Calculated properties

SiO2 in Fd-3m (+3.6% uniaxial strain along [001]) was studied in DFT (PBE), where its volume equals 17.8 Å³ per atom. In the lab, unstrained SiO2 (Fd-3m) shows a volume of 15.04 Å³/atom (diffraction).